Computed values

GeSiB₅ (C2), (2 0 1) surface plane / r²SCAN / surface energy 2.39 J/m²
Rb2Ga7Te (Cmce) / r2SCAN+rVV10 / energy of formation -0.34 eV per atom
MgSi2O5 (Pbcn) / r²SCAN / density 3.02 g/cm³ / cohesive energy 6.09 eV/atom
palladium dioxide (Pa-3), slab: large / RPBE / adsorption energy of OH by RPBE 1.41 eV / adsorption energy of OOH by RPBE 4.25 eV / adsorption energy of OH less that of OOH by RPBE -2.84 eV
PdIr₅Ta₂ (P4/mmm) / r²SCAN / density 19.96 g/cm³ / energy above competing phases 41 meV/atom / cohesive energy 7.62 eV/atom / states at Fermi level 0.35 per eV per atom
Zn₄HgSeS₄ (I-4) / HSE06 / calculated least direct gap 2.43 eV
FeTiSb (Pnma), (1 0 0) surface plane / r²SCAN / work function 3.23 eV
Li2MoTe2 (R-3c), (01-15) surface / r2SCAN+rVV10 (remark: perhaps lowered by a distortion) / surface energy 0.39 J/m²
ordered AcTe₀.₅Se₀.₅ (R-3m) / r2SCAN+rVV10 / net moment 0.00 μB per atom
delafossite LaCuO2 (R-3m), (01-12) surface / r²SCAN / ionization potential 4.11 eV
Rh₅Sc₃B₂ (P4/mbm), (2 1 0) surface plane / r²SCAN / surface energy 2.27 J/m²
SrScSbS (P4/nmm) / r²SCAN / energy of formation -1.74 eV per atom
Ti₃O₄ (Pmmm) / r2SCAN+U / energy of formation -2.92 eV per atom
Ca3La2Co6 (R-3m) / r2SCAN+rVV10 / bulk modulus 48 GPa
chalcopyrite copper aluminum sulfide / an optimally tuned hybrid with spin-orbit coupling / calculated band gap 3.56 eV [lab value: band gap = 3.5 eV (chalcopyrite, 298 K)]
bixbyite lanthana / r2SCAN, at 300 K with vibrations / volume at 300 K with vibrations by r2SCAN 18.58 Å³ per atom [lab value: volume = 18.62 Å³/atom (diffraction)]
Nb11Mo6ReO48 (P1) / HSE06 / volume 13.9 Å³ per atom
InPtMg₂ (P6₃/mmc) / r²SCAN / volume 19.6 Å³ per atom
NiGd₄Ge₃O₁₃ (P6₃) / HSE06 / calculated band gap 4.95 eV
Pt5Zn3 (Cmmm) / r²SCAN / bulk modulus 214 GPa
NiW2O6 (P42/mnm) / r2SCAN+U / volume 10.8 Å³ per atom
Ge7Nb3N12 (P63/mcm) / r²SCAN / energy of formation -0.32 eV per atom
Cr₂AlCoCa₂O₈ (P2₁/c) / r²SCAN / density 4.81 g/cm³ / energy above competing phases 28 meV/atom / cohesive energy 5.67 eV/atom
Sn₆InCa₇KTe₇O₄₂ (P3) / HSE06 / calculated band gap 4.53 eV